Calculated properties

| formula | symmetry | system | method | remark | result | experiment |
|---|---|---|---|---|---|---|
| In4CdP4Se | R3m | - | G₀W₀@r²SCAN | - | calculated E_g,dir − E_g (G0W0, no excitonic effects) 0.00 eV | - |
| GaP (gallium phosphide) | - | - | DFT (r2SCAN) | - | ε_∞ (r2SCAN) 9.37 | electronic permittivity 9.11 |
| monoclinic indium niobate | - | - | hybrid DFT (HSE06) | - | calculated E_g 4.86 eV | - |
| Ta2Ge | Pnma | interstitial C | DFT (r2SCAN) | - | E_b of one added C atom -1.62 eV; relaxation volume of one C interstitial 8.4 Å3; change in the cell's net magnetic moment due to a single carbon interstitial 0.00 Bohr magnetons | - |
| TaTi2C2 | C2/c | - | DFT (r2SCAN) | - | E_f -0.81 eV per atom | - |
| Zn2SnS4 | I-4 | - | hybrid DFT (HSE06) | - | calculated E_g 2.61 eV | - |
| Ag6SbF12 | R-3 | - | hybrid DFT (HSE06) | - | calculated E_g 0.00 eV | - |
| NiFe3Mo6N2(110) surface | P21 | - | DFT (r2SCAN) | on the FeNi side of (110), with the saddle 0.60 eV below the gas | activation barrier E_a for dissociative adsorption of NH3(g) calculated with the r2SCAN functional 0.00 eV | - |
| TlCu15Zn8Ge8S32 | P-4 | (001) surface | DFT (r2SCAN) | - | surface energy σ 0.43 J m⁻² | - |
| CdGa4Sb4Se | Imm2 | (110) surface | DFT (r2SCAN) | - | surface energy σ 0.62 J m⁻² | - |
| ZrTi2Ge | P42/n | (120) surface | DFT (r2SCAN) | - | surface energy σ 1.87 J m⁻² | - |
| Nb3TiC3 | Pm-3m | - | DFT (r2SCAN) | - | total magnetic moment per atom 0.00 Bohr magnetons per atom | - |
| cinnabar mercury telluride | - | Hg(Te) | the study of a defect in DD-RSH-CAM (with r²SCAN+rVV10's lattice and size correction) | - | defect acceptor ionization energy E_A − E_V from DD-RSH-CAM 0.70 eV; deepest defect level from the nearest band edge (DD-RSH-CAM) 0.15 eV | - |
| Ag2CrO4 | Pnma | - | a search for surface states (r²SCAN) | may differ on a face or cut of like energy | calculated extent of unoccupied surface states into the band gap 0.13 eV; calculated extent of occupied surface states into the band gap 0.24 eV; calculated total extent of surface states into the band gap 0.36 eV | - |
| In4Te3 (tetraindium tritelluride) | Pnnm | - | HSEsol | - | calculated lowest direct bandgap 0.52 eV; calculated energy gap including spin-orbit interaction 0.47 eV; density 6.38 g/cm3; formation energy with respect to competing phases 11 meV per atom | band gap 0.48 eV (In4Se3 type, orthorhombic, direct), band gap 0.46 eV |
| Cu2In2SeS3 | C2 | - | DFT (r2SCAN) | - | density 5.02 g/cm3; formation energy with respect to competing phases 3 meV per atom; cohesive energy (E_coh) 3.61 eV per atom | - |